Simulation summary

LDA gives RuPtNi2Ge4 in Pm (-0.75% biaxial strain in the (010) plane) a cell volume per atom of 13.9 Å3/atom. MACE-MPA-0+D3(BJ) (machine-learned potential) gives BaPbHfZrO6 in Pmmm (+1% uniaxial strain along [010]) a cell volume per atom of 14.7 Å3/atom. Stillinger-Weber (force field) predicts that ordered CdS0.5Se0.5 in P3m1 (33% unlike-species pairs, P3m1 ordering) has a cell volume per atom of 26.2 Å3/atom. PET-OMat-S+D3(BJ) (machine-learned potential) predicts that AuInCl4 in R-3m has a cell volume per atom of 25.1 Å3/atom. MACE-MPA-0 (machine-learned potential) gives Co3PdRuSi10 in Imm2 a cell volume per atom of 14.0 Å3/atom. r2SCAN predicts that CNb in P63/mmc has a cell volume per atom of 11.5 Å3/atom. Experiment gives CNb (Fm-3m) a volume of 11.16 Å³/atom (diffraction). rSCAN predicts that TaTi in Cmmm ((001) in-plane biaxial strain of +3%) has a cell volume per atom of 17.8 Å3/atom. PBE predicts that B2CoNi in Pmn21 (under uniaxial strain of -0.5% in the [100] direction) has a cell volume per atom of 7.9 Å3/atom. PBEsol gives ordered W0.75Mo0.25O3 in P4 (under uniaxial strain of -1% in the [001] direction) a cell volume per atom of 13.4 Å3/atom. PBE predicts that O3SrZr in P4mm has a cell volume per atom of 14.6 Å3/atom. In the lab, O3SrZr (Pnma) shows a volume of 13.79 Å³/atom (diffraction). PBE predicts that ordered Sb0.5PAs0.5Ga in Imm2 has a cell volume per atom of 23.8 Å3/atom. PBE predicts that La3O7Ta in Cmmm ((001) in-plane biaxial strain of -0.5%) has a cell volume per atom of 15.5 Å3/atom. PET-OMat-S (machine-learned potential) predicts that HfPdSi in Pnma has a cell volume per atom of 16.3 Å3/atom. In experiments on it, the volume is 16.05 Å³/atom (diffraction). revTPSS predicts that B82 InNi2 has a cell volume per atom of 13.4 Å3/atom. When it is measured, the volume is 12.97 Å³/atom (diffraction). r2SCAN predicts that ordered Li3OCl0.5Br0.5 in P4/mmm has a cell volume per atom of 11.9 Å3/atom. PBEsol gives CoO5SrY2 in Immm ((001) in-plane biaxial strain of +2.4%) a cell volume per atom of 13.2 Å3/atom. optB88-vdW predicts that NiAs-type MoN in P63/mmc has a cell volume per atom of 10.1 Å3/atom. In experiments on MoN (P63mc), the volume is 10.01 Å³/atom (diffraction). PBEsol gives ordered Sc0.4In0.4Al0.2N in R3m ((0001) in-plane biaxial strain of +1.6%) a cell volume per atom of 11.4 Å3/atom. PBE gives In2PAs in Cm (-1% uniaxial strain along [100]) a cell volume per atom of 27.9 Å3/atom. PBEsol predicts that SiO2 in Pccn (+1% biaxial strain in the (100) plane) has a cell volume per atom of 14.1 Å3/atom. In experiments on unstrained SiO2 (P3221), the volume is 12.55 Å³/atom (diffraction). SevenNet-0 (machine-learned potential) predicts that InAlO3 in Imma has a cell volume per atom of 10.3 Å3/atom. PET-OMat-S (machine-learned potential) gives ordered LiTa0.5Nb0.5O3 in R3 (under uniaxial strain of -3% in the [0001] direction) a cell volume per atom of 10.8 Å3/atom. PET-OMat-S (machine-learned potential) gives S8Sn3Zr in R-3m (under uniaxial strain of +1.6% in the [0001] direction) a cell volume per atom of 24.6 Å3/atom. SevenNet-l3i5 (machine-learned potential) predicts that Bi4PO4I in C2/m has a cell volume per atom of 20.5 Å3/atom.